DFT results

crystal, space group, case, theory, remark, result, experimental value
CaMgTi2O6, R3, "substitutional Ag on the Mg site, 1/4 substitution", DFT-PBEsol, -, calculated largest spacing between adjacent energy levels near the Fermi level 2.521 eV; calculated electronic gap between occupied and empty levels 0.000 eV, -
RbKPb2I6, R3, "substitutional S on the I site (site 1 of 2), 1/18 substitution", MACE-MPA-0+D3(BJ) (machine-learned potential), -, energy of substitution 1.44 eV, -
ZrFe4P2, P42/mnm, "O substituting for P, 1 in 8", DFT-PBEsol, -, cell length a 6.803 Å; c lattice constant 3.512 Å; average nearest-neighbor distance at the 6-coordinate dopant site 2.257 Å; change in average atomic volume -0.172 %, -
RbCO2, Pbam, -, r2SCAN+D3(BJ), -, atomic volume 15.7 A^3/atom, volume = 16.09 Å³/atom (diffraction)
InGa2P2As, Imm2, -, DFT (r2SCAN), -, atomic volume 22.8 A^3/atom, -
Zr2Ni2Si3, P21/m, "substitutional Hf on the Zr site (9-fold site), 1/8 substitution", hybrid DFT (HSE06), -, electronic density of states near the Fermi level (within about 0.4 eV) 0.298 states/eV per atom, -
HgZnSSe, Pm, "(010) surface, 14.1 Å film", DFT-PBEsol, -, CBM depth below vacuum 4.60 eV, -
Li2PbGeCl6, R3, -, r2SCANh, -, calculated E_g 4.51 eV, -
CaPd2SiP, I4mm, -, DFT (r2SCAN), -, electronic density of states near the Fermi level (within about 0.4 eV) 0.407 states/eV per atom, -
HgO, P3221, -, optPBE-vdW, -, heat of formation -0.38 eV/atom, "formation enthalpy = -90.5 kJ/mol (yellow, hexagonal)"
W5S7Se3, Cm, -, r2SCAN+D3(BJ), -, cell length a 12.78 Å; unit-cell parameter b 3.208 Å; c lattice constant 14.48 Å, -
Tl2SnF2Br2Cl2, C2/m, -, SevenNet-0 (machine-learned potential), doubtful: it includes the strain energy of another functional's geometry, mixing energy relative to Tl2SnF2Cl4 and Tl2SnF2Br4 in the C2/m structure -2.368 meV per atom, -
Ni2Al5, C2/c, "(001) slab, d_slab = 16.5 Å", DFT-PBEsol, -, electronic density of states near the Fermi level (within about 0.2 eV) 0.386 states/eV per atom, -
PbZrF6, -, "slab cut parallel to the (110) plane, approx. thickness 9 Å, Cl instead of the outermost F", DFT (r2SCAN), -, ionization energy 8.04 eV, -
Mg3LaY2Zn6In3, C2, -, DFT (r2SCAN), -, heat of formation -0.38 eV/atom, -
Au4In4Te3Se5, P1, -, DFT-PBEsol, -, directionally averaged hole effective mass (harmonic mean) 0.469 mₑ; mixing energy relative to AuInTe2 and AuInSe2 in the I-42m structure 1.811 meV per atom, -